formula & symmetry & case & lab value & functional & remark & result \\
\hline
TiTa2Nb2Ru5 & P4/mmm & - & - & SevenNet-0 (machine-learned potential) & - & cell volume per atom 16 Å³ per atom \\
ordered HfSi₀.₅Ge₀.₅ & C2/m & - & - & PBEsol & - & formation energy -0.5 eV atom⁻¹ \\
MgInGe & F4̄3m & - & - & PBE & - & D(E) averaged from about 0.2 eV below to about 0.2 eV above E_F 0.623 states/eV per atom; average v_F 7.600 10⁵ m/s; elastic modulus C11 41.77 GPa; elastic modulus C12 37.89 GPa; elastic modulus C44 -12.12 GPa \\
YNi₂Si₂ & I4/mmm & under 6 GPa pressure & - & PW91 & - & D(E) averaged from about 0.2 eV below to about 0.2 eV above E_F 0.611 states/eV per atom \\
VWN₂ & Imm2 & uniaxially strained by -3% along [100], zero transverse strain & - & PBE & - & D(E) averaged from about 0.2 eV below to about 0.2 eV above E_F 0.495 states/eV per atom; average v_F 4.183 10⁵ m/s; strain energy 19.50 meV atom⁻¹; uniaxial stress (tension positive) -22.45 GPa \\
beta-Y₂Si₂O₇ & - & uniaxially strained by +1.5% along [010] & - & r2SCAN+D3(BJ) & without LO-TO splitting & highest phonon wavenumber at q = 0 (without LO–TO splitting) 1095 cm^-1 \\
MgZnO2 & P3m1 & +0.8% biaxial strain in the (0001) plane & - & PBE & - & out-of-plane strain normal to (0001) -0.840 % \\
α-Ta₂C & P3̄m1 & +2% (0001) biaxial strain, out-of-plane dimension fixed & - & PBEsol & - & average nearest-neighbor distance 2.204 Å; minimum distance from Ta to its nearest neighbors 2.204 Å; longest Ta bond length in the first coordination shell 2.204 Å \\
SnGe₂Te₃ & P3̄m1 & - & - & PBE & - & cell volume per atom 29 Å³ per atom \\
Ca2TiSnO6 & P4/mmm & - & - & optB88-vdW & - & reciprocal of the direction-averaged inverse hole effective mass 1.191 m_e \\
InC & Fm3̄m & - & - & r2SCAN & - & cell volume per atom 14 Å³ per atom \\
GeBiInS4 & R3m & - & - & LDA & doubtful: the gap is so narrow that the bands may be inverted & reciprocal of the direction-averaged inverse hole effective mass 0.289 m_e \\
HfSnSe₄ & - & sheet, ε_biax = +1% in plane & - & PW91 & - & strain energy 1.890 meV atom⁻¹; mean normal membrane stress (tension positive) 0.715 N/m \\
CsHgSb & P63/mmc & - & - & SevenNet-l3i5+D3(BJ) (machine-learned potential) & without LO-TO splitting & highest phonon wavenumber at q = 0 (without LO–TO splitting) 117 cm^-1 \\
PtPd₂Cd & C2/m & +2.25% (100) biaxial strain, out-of-plane dimension fixed & - & PBEsol & - & calculated band gap 0.0 eV \\
Cu₂MnSnSe₄ & Pmm2 & - & - & PBEsol & - & magnetization M 0.5 μB per atom \\
ordered In₀.₇₅Ga₀.₂₅Te₀.₅Se₀.₅ & P3m1 & - & - & PBE+D3 & doubtful: it includes the strain energy of another functional's geometry & formation energy -0.4 eV atom⁻¹ \\
MnP-type NiGe & - & - & volume 13.40 Å³/atom (diffraction) & MACE-MPA-0 (machine-learned potential) & - & cell volume per atom 14 Å³ per atom \\
DyNbS₄ & I4̄m2 & under 3 GPa pressure & - & revTPSS & - & degree of spin polarisation around E_F -91.19 %; highest spin magnetic moment among all atomic sites 4.641 μ_B \\
TiO₂ & C222₁ & - & TiO2 (anatase, I41/amd): hole mass 0.8 m_e (298 K) & PBE+U & doubtful & reciprocal of the direction-averaged inverse hole effective mass 1.518 m_e \\
LaTe₃ & - & sheet, ε_biax = +0.5% in plane & - & PBE & - & average nearest-neighbor distance 3.214 Å; out-of-plane distance between the outermost atoms 9.534 Å; minimum distance from La to its nearest neighbors 3.281 Å; longest La bond length in the first coordination shell 3.436 Å \\
ordered InP₀.₂₅As₀.₇₅ & I4̄2m & - & - & PET-OMat-S (machine-learned potential) & without LO-TO splitting & highest phonon wavenumber at q = 0 (without LO–TO splitting) 287 cm^-1 \\
GaAl3O6 & R-3 & +2% biaxial strain in the (0001) plane & - & MACE-MPA-0+D3(BJ) (machine-learned potential) & - & cell volume per atom 10 Å³ per atom \\
Na2Ga & I4/mcm & - & - & PBE & - & ρ 2.301 g/cm^3; average nearest-neighbor distance 3.053 Å; length of lattice vector a 7.903 Å; unit-cell edge length c 5.348 Å; ⟨d⟩ from the Ga site to its 10 NNs 3.129 Å \\